1. orthorhombic NaAu3ZrSe2S2 (Cmm2): PBEsol (remark: without LO-TO splitting) ω_max(Γ) 371 cm-1
2. tetragonal Ta6ON5 (I4/mmm): PBEsol lowest Γ-point phonon frequency excluding acoustic modes (imaginary reported as negative) -74.84 cm-1
3. tetragonal V4CrMn (P4/mmm): r²SCAN density of states N(E) averaged over approximately EF ± 0.2 eV 0.827 states/eV per atom
4. tetragonal HfCoC2 (P4/nmm): MACE-MPA-0 (machine-learned potential) (remark: without LO-TO splitting) ω_max(Γ) 1101 cm-1
5. In3GaTeS3 (Pm): PBEsol enthalpy of formation -0.4 eV per atom
6. tetragonal AgZnNbO4 (I-4), (001)-plane biaxial strain: -1.5%: HSE06 effective mass of electrons 0.62 m0
7. HfSiO4 (I41/amd), -1.5% uniaxial strain along [110]: r²SCAN (remark: doubtful) effective mass of electrons 1.64 m0
8. orthorhombic HfPtO4 (Cmmm): MS-B86bl (remark: doubtful) direction-averaged hole mass mh (harmonic mean) 1.677 m0
9. monoclinic CH4N2S (thiourea) (P21/c), under an applied pressure of 8 GPa: r²SCAN+D4 average volume per atom 9 A^3/atom [experiment: CH4N2S (P21/c) at ambient pressure: volume 11.88 Å³/atom (diffraction)]
10. orthorhombic Na2SiS3 (Cmc21): mBJ calculated minimum vertical band gap 4.442 eV
11. rhombohedral Cs6BiSbS6 (R3m): LDA calculated minimum vertical band gap 2.143 eV
12. tetragonal Mg2Au5P2 (P4/mmm): PBEsol lowest Γ-point phonon frequency excluding acoustic modes (imaginary reported as negative) -50.88 cm-1
13. CaMgSb (I4/mmm), -3% uniaxial strain along [001]: r²SCAN density of states N(E) averaged over approximately EF ± 0.2 eV 0.210 states/eV per atom, strain energy 7.768 meV atom⁻¹, longitudinal stress in uniaxial tension (+) or compression (−) -3.142 GPa
14. hexagonal PtPd15 (P-6m2): HSE06 density of states N(E) averaged over approximately EF ± 0.4 eV 1.394 states/eV per atom
15. monoclinic AgCNS: MS0 calculated energy gap 2.6 eV [experiment: AgCNS (C2/c): band gap 3.4 eV (powder, nanostructure, diffuse reflectance)]
16. trigonal SiGe (P-3m1): LDA average volume per atom 21 A^3/atom
17. trigonal BaBiPO6 (P312): LDA B0 107 GPa
18. rhombohedral ZnAl2Se4 (zinc aluminum selenide) (R-3m): rev-vdW-DF2 effective mass of electrons 0.15 m0
19. triclinic C16H11N3 (P-1), under an applied pressure of 4 GPa: HSE06+D3 calculated minimum vertical band gap 2.248 eV, direction-averaged hole mass mh (harmonic mean) 1.491 m0
20. hexagonal CaAs (P-62m), -1% strain applied along the [0001] axis: r²SCAN cell parameter a 7.884 Å, c-axis length 5.867 Å, density 3.628 g/cm^3, average nearest-neighbor distance ⟨dNN⟩ 2.770 Å, shortest As–neighbor distance in the first coordination shell 2.497 Å, longest As–neighbour distance in the first coordination sphere 2.550 Å [experiment: unstrained CaAs (P-62m): a = 7.858, c = 5.921 Å (diffraction)]
21. Li2CaZrAs4 (P4mm): LAK average volume per atom 20 A^3/atom
22. orthorhombic Sr3As2 (strontium arsenide) (Immm): HISS effective mass of electrons 0.22 m0
23. monoclinic Fe3CoMn2 (C2/m), (001)-plane biaxial strain: +1.6%: CHGNet 0.3.0 (machine-learned potential) average volume per atom 11 A^3/atom
24. orthorhombic LaWO4 (Cmmm): MACE-MPA-0 (machine-learned potential) average volume per atom 15 A^3/atom
25. NiAlGe (F-43m): PBEsol B0 133 GPa
26. orthorhombic Al2B4N3As3 (Amm2): r²SCAN+D3(BJ) enthalpy of formation -0.2 eV per atom
27. hexagonal Mn4AgC2As (P-6m2): r²SCAN+rVV10 spin polarisation near the Fermi level -13.44 %, largest atomic spin magnetic moment 2.650 μ_B
28. Li8SnPbO8 (Amm2): HSE06 effective mass of electrons 0.58 m0
29. In3PAs2 (I-4m2): PET-OMat-S (machine-learned potential) enthalpy of formation -0.2 eV per atom
30. trigonal Li2ThBi2 (P-3m1), under an applied pressure of 3 GPa: PBEsol direction-averaged hole mass mh (harmonic mean) 0.257 m0
31. rhombohedral Cd4Mg3S6Se (R3m): HSE06 calculated energy gap 2.2 eV
32. orthorhombic InTaO4 (indium tantalate) (Cmcm), (001)-plane biaxial strain: -1.6%: HSE06 calculated minimum vertical band gap 5.059 eV, direction-averaged hole mass mh (harmonic mean) 1.374 m0, strain energy 4.231 meV atom⁻¹, mean in-plane stress (negative in compression) -2.805 GPa